Computed values

CS14 (R-3m), at a pressure of 4.5 GPa by AM05 => calculated smallest direct gap 2.208 eV
AuSnSb (P-43m) by DFT-LDA (remark: doubtful) => density of states within about 0.4 eV of the Fermi level 0.352 states/eV per atom
ytterbium diiodide (Pnnm), +3.6% shear, axes [001] and [100] by HSE06 hybrid DFT => mean distance to the nearest neighbour 3.102 Å, shortest distance from I to its first shell of neighbours 3.102 Å, longest distance from I to its first shell of neighbours 3.151 Å
Rh6PdCu (C2/m) by HSE06 hybrid DFT => density of states within about 0.4 eV of the Fermi level 0.873 states/eV per atom
V6Cr2Mo3In (Immm) by r²SCAN+SOC => density of states within about 0.4 eV of the Fermi level 0.776 states/eV per atom
LaV2Si2C (P4/mmm) by PET-MAD-S 1.6 (machine-learned potential) => shear modulus (Hill average) 91.91 GPa, Young's modulus (Hill average) 222.8 GPa, elastic constant C11 284.8 GPa, elastic constant C12 79.91 GPa, elastic constant C13 49.46 GPa, elastic constant C33 242.4 GPa
Ni2Cu4Al (R3m), (0001)-plane biaxial strain: -0.8% by HSE03 => density of states within about 0.2 eV of the Fermi level 0.297 states/eV per atom, largest spin moment on one atom 1.077 μB
TiPd2O6 (P-31m) by vdW-DF => bulk modulus 182 GPa
ordered Zr0.8Ti0.2Mg (P4/mmm) by WC => density of states within about 0.2 eV of the Fermi level 0.709 states/eV per atom
LaFeSi (P4/nmm) by optB88-vdW => density of states within about 0.2 eV of the Fermi level 0.947 states/eV per atom
Co5Al (Amm2), spins ferromagnetic by BEEF-vdW => net moment 1.1 μB per atom
La2NiO4 (I4/mmm) by r2SCAN meta-GGA (remark: not the ground state) => density of states within about 0.2 eV of the Fermi level 0.035 states/eV per atom, spin polarisation near the Fermi level 39.32 %, largest spin moment on one atom 1.659 μB [lab value: La2NiO4 (P42/ncm): ordered moment 1.7 μB (for Ni, roughly)]
TiNbRh6In4 (Cmmm) by PET-MAD-S 1.6 (machine-learned potential) (remark: doubtful: it relaxed to a cell whose proportions differ from the given one's by over 8%) => energy of formation -0.6 eV per atom
AgCuNiO2 (Pnma) by PBE+U => net moment 0.4 μB per atom
CoNi5 (C2/m), (001)-plane biaxial strain: +2% by WC => density of states within about 0.2 eV of the Fermi level 1.329 states/eV per atom, spin polarisation near the Fermi level -75.23 %, largest spin moment on one atom 1.768 μB
Be2Ge2PSbAs2 (Pm), P1 chemical order, 50% hetero-pairs by MACE-MPA-0 (machine-learned potential) => bulk modulus 72 GPa